First-principles data

- Ba₃YInSb₄ (P2₁/c, no. 14): DFT-r2SCAN volume 40.7 Å^3/atom
- WSb₂F (P3, no. 143): r2SCAN+rVV10 volume 22.4 Å^3/atom
- AgCu₂AsO₄ (P1̄, no. 2): r2SCAN+rVV10 volume 12.6 Å^3/atom
- RuSiO6 (P-1): r2SCAN+U+rVV10 volume 12.9 Å^3/atom
- Cr₂RuS₅ (C2/c, no. 15): r2SCAN+rVV10 volume 15.5 Å^3/atom
- Si₃BP₅ (Cm, no. 8): r2SCAN+rVV10 volume 19.4 Å^3/atom
- Cr3Co2SiC (Fd-3m): DFT-r2SCAN volume 10.4 Å^3/atom
- CdIn2S4 (Fd-3m): DFT-r2SCAN volume 23.2 Å^3/atom [measured: volume 22.48 Å³/atom (diffraction)]
- ScTi2Mn (P4/nmm): DFT-r2SCAN volume 18.6 Å^3/atom
- AuSbF2 (P-1): r2SCAN+rVV10 volume 17.4 Å^3/atom
- InSn3Sb (C2/m): DFT-r2SCAN volume 35.6 Å^3/atom
- NiAl₃SiN₅ (P4₂mc, no. 105): DFT-r2SCAN volume 10.1 Å^3/atom
- SrMg₂O₃ (P4₂/mnm, no. 136): DFT-r2SCAN volume 15.0 Å^3/atom
- La₂Mn₂N₅ (I4/mmm, no. 139): DFT-r2SCAN volume 12.7 Å^3/atom
- Zr3Se5 (C2/m): r2SCAN+rVV10 volume 24.0 Å^3/atom
- Ba₂C (P2₁/c, no. 14): DFT-r2SCAN volume 36.0 Å^3/atom